| Compound | Symmetry | Case | Theory | Remark | Result | observed |
|---|---|---|---|---|---|---|
| Au₃AgSn₄ | R3, No. 146 | biaxially strained by -0.5% in the (0001) plane | PBE | - | strain normal to the (0001) plane 0.830 % | - |
| MgGa2N2 | R-3m | - | MACE-MPA-0 (machine-learned potential) | - | elastic constant C44 20.42 GPa; Poisson's ratio (Hill average) 0.273; longitudinal speed of sound in a polycrystal 5.206 km/s; transverse speed of sound in a polycrystal 2.907 km/s; elastic Debye temperature 421.9 K | - |
| RbAuO₂ | Cmcm, No. 63 | biaxially strained by +2.4% in the (001) plane | HSE06@PBE | - | calculated smallest direct gap 3.859 eV | - |
| ordered InAs₀.₅Sb₀.₅ | R3̄m, No. 166 | - | PET-OMAD-S (machine-learned potential) | - | volume 25.0 Å³/atom | - |
| NbHf₃O₈ | P2/m, No. 10 | - | r²SCAN | - | volume 12.3 Å³/atom | - |
| LaLuGa₂O₆ | I4̄2m, No. 121 | - | r²SCAN | - | density 8.141 g/cm³; mean distance to the nearest neighbour 2.040 Å; lattice constant a 5.386 Å; lattice constant c 7.725 Å; mean distance from the Ga site to its 6 nearest neighbours 1.960 Å | - |
| AgInO3 | R3m | on the lattice of CuInO3 | PBEsol | - | density of states within about 0.2 eV of the Fermi level 0.340 states/eV per atom | - |
| SnZnO₂ | P4mm, No. 99 | - | rVV10 | - | volume 17.4 Å³/atom | - |
| W2Mo5CrN8 | Pm | -3% uniaxial strain along [010] | PBE | - | calculated band gap 0.00 eV | - |
| InGa₃Al₂N₆ | Cm, No. 8 | -1% [100] uniaxial strain | PBEsol | - | mean electron mass 0.19 m_e | - |
| GeSnO₃ | Amm2, No. 38 | - | PBE0@PBE | - | calculated band gap 2.71 eV | - |
| lithium scandium tetrafluoride | R3̄m, No. 166 | - | LAK | doubtful | hole mass (harmonic mean over directions) 2.683 m_e | - |
| K₃W₄S₁₂ | Im3̄m, No. 229 | at 8 GPa | PET-MAD-S 1.6 (machine-learned potential) | - | volume 20.9 Å³/atom | - |
| 1T-PtSe2 | P-3m1 | - | LDA | - | energy of formation -0.42 eV/atom | - |
| Ga4ScAlN6 | Cm | -3.6% uniaxial strain along [001], other dimensions held | r²SCAN | - | mean distance to the nearest neighbour 1.914 Å; shortest distance from Al to its first shell of neighbours 1.856 Å; longest distance from Al to its first shell of neighbours 1.908 Å | - |
| Sn₃ZnO₄ | P1̄, No. 2 | - | PBE+D3(BJ) | - | energy of formation -1.25 eV/atom | - |
| MnGa4 | Im-3m | -1.5% uniaxial strain along [111] | SevenNet-0 (machine-learned potential) | - | energy relative to the unstrained cell 1.062 meV/atom; uniaxial stress, positive in tension -1.308 GPa | - |
| rock-salt germanium selenide | - | - | PBE | - | volume 22.7 Å³/atom | GeSe (Pnma): volume = 22.57 Å³/atom (diffraction) |
| GdYP₂ | R3̄m, No. 166 | - | PET-OMat-S (machine-learned potential) | - | bulk modulus 79 GPa | - |
| HfSiC₂ | Cm, No. 8 | - | SevenNet-0 (machine-learned potential) | - | shear modulus (Hill average) 64.91 GPa; Young's modulus (Hill average) 174.1 GPa; Poisson's ratio (Hill average) 0.341; longitudinal speed of sound in a polycrystal 5.905 km/s; transverse speed of sound in a polycrystal 2.901 km/s; elastic Debye temperature 418.9 K | - |
| wurtzite InAs | P63mc | -1.5% biaxial strain in the (0001) plane | PET-OMAD-S (machine-learned potential) | without LO-TO splitting | top optical phonon 215 cm-1 | InAs (P63mc): highest zone-centre phonon = 217.2 cm⁻¹ (nanostructure, 78 K, Raman scattering) |
| SrNiGeO4 | Pnma | - | PBE+U | - | volume 14.3 Å³/atom | - |
| ScInO₃ | Cm, No. 8 | - | PBEsol | - | density 5.489 g/cm³; mean distance to the nearest neighbour 2.056 Å; lattice constant a 12.04 Å; lattice constant b 3.217 Å; lattice constant c 6.788 Å; β of the conventional cell 106.9 ° | - |
| AlB2-type yttrium diboride | - | biaxially strained by +2.4% in the (0001) plane | PBEsol | without LO-TO splitting | top optical phonon 588 cm-1 | - |
| ordered W₀.₂₅Mo₀.₇₅Te₂ | Pmm2, No. 25 | biaxially strained by -1.6% in the (010) plane | HSE06@PBE | - | calculated band gap 1.08 eV | - |
| Sr₂AsF | P4/mmm, No. 123 | - | PBEsol | doubtful | elastic constant C44 19.74 GPa; Poisson's ratio (Hill average) 0.230; longitudinal speed of sound in a polycrystal 4.512 km/s; transverse speed of sound in a polycrystal 2.672 km/s; elastic Debye temperature 299.5 K | - |
| CaF2-type nickel disilicide | - | - | PBEsol | - | density of states at the Fermi level 0.296 states/eV per atom; mean Fermi velocity 6.648 10⁵ m/s | - |
| KTO | Pnma, No. 62 | - | r2SCAN+rVV10 | - | calculated band gap 2.16 eV | KTaO3 (perovskite, Pm-3m): band gap = 3.5 eV (approximate) |
| TiTaAl₂ | C2/m, No. 12 | +0.75% [010] uniaxial strain | PBEsol | - | density of states within about 0.4 eV of the Fermi level 0.633 states/eV per atom | - |
| W2Mo2Se3Te5 | P3m1 | +1% uniaxial strain along [0001] | optB88-vdW | - | mean electron mass 0.47 m_e | - |
| rock-salt barium sulfide | - | biaxially strained by +1.5% in the (001) plane | WC | - | hole mass (harmonic mean over directions) 0.538 m_e; energy relative to the unstrained cell 5.226 meV/atom; mean in-plane stress, positive in tension 1.648 GPa | - |
| ordered Sc₀.₅In₀.₅N | P4/mmm, No. 123 | [100]–[001] shear strain: +1.12% | PBEsol | - | lowest optical phonon at the zone centre (negative if imaginary) 150.1 cm⁻¹ | - |